Calculated properties

HSE06@PBE run on Ga2AlN3 (P63mc) finished: calculated bandgap = 3.59 eV; vs measured: Ga2AlN3 (alloy, P63mc): band gap = 4.09 eV (film, photoluminescence peak)
PBEsol run on PbSnO3 (Amm2), +0.75% biaxial strain in the (010) plane finished: atomic volume = 13.9 Å³ per atom; vs measured: unstrained PbSnO3 (Fd-3m): volume = 15.39 Å³/atom (diffraction)